Computed values

crystal, space group, case, functional, atomic volume [Å³/atom], experiment
Bi4S3Te3, "C2/m, #12", P = 3 GPa, PBE+D3(BJ), 28.3, -
HgCoV3O10, "C2/m, #12", -, PBE+U, 16.0, -
WMoS3Se, P3m1, -0.8% biaxial strain in the (0001) plane, LDA, 17.3, -
Au3In, "Pm-3m, #221", -, MACE-MPA-0 (machine-learned potential), 18.9, Au3In (Pmmn): volume 17.98 Å³/atom (diffraction)
Al4SbAs3, "P-43m, #215", -, PBEsol, 24.4, -
NaLiNbO2, Cm, -, PBE, 12.9, -
Al4TeSeS2, "P3m1, #156", "P3m1 ordering, 25% unlike pairs", PET-OMAD-S+D3(BJ) (machine-learned potential), 23.1, -
Ga3As2Sb, "Imm2, #44", biaxially strained by -0.75% in the (001) plane, PBEsol, 24.3, -
TaNbIr2, "P4/mmm, #123", biaxially strained by -0.8% in the (001) plane, MACE-MPA-0 (machine-learned potential), 16.0, -
HfWTi2Si4, "Pm, #6", uniaxial strain ε = +1.6% along [100], PBEsol, 15.0, -
TiNbO4, "Pmn21, #31", -, r2SCAN, 11.1, -
HfRu3, "Pm-3m, #221", -, PBE, 15.4, -
Ca2InTaO6, "P4/mmm, #123", -, r²SCAN+rVV10, 13.2, -
cubic WO3, -, uniaxial strain ε = +0.8% along [001], WC, 13.9, unstrained WO3 (P21/c): volume 13.24 Å³/atom (diffraction)
Ba3CaCr4O12, "P1, #1", -, PBE+U, 12.3, -
h-MgO, P63/mmc, -, PBEsol, 11.1, "MgO (Fm-3m): volume 9.35 Å³/atom (300 K, diffraction)"
hexagonal CdTe, -, -, PBE+D3(BJ), 34.9, CdTe (F-43m): volume 34.01 Å³/atom (diffraction)
TiWAl, "P-6m2, #187", -, EAM (force field), 17.8, -
HfZrGe2O8, "I-4, #82", -, optB88-vdW, 10.7, -
Ba2GeVS6, P-3m1, -, PET-OMat-S (machine-learned potential), 23.5, -
YAlO3, R32, +1% biaxial strain in the (0001) plane, PBEsol, 11.4, unstrained YAlO3 (P63/mmc): volume 12.34 Å³/atom (diffraction)
Ga4P3As, "Amm2, #38", -, PBE, 21.5, -
Na2Au2TeSe, "P4mm, #99", P = 0.5 GPa, PBEsol, 22.5, -
ZB GaAs, -, biaxially strained by +1% in the (110) plane, bond-order (force field), 23.0, unstrained GaAs (F-43m): volume 22.59 Å³/atom (diffraction)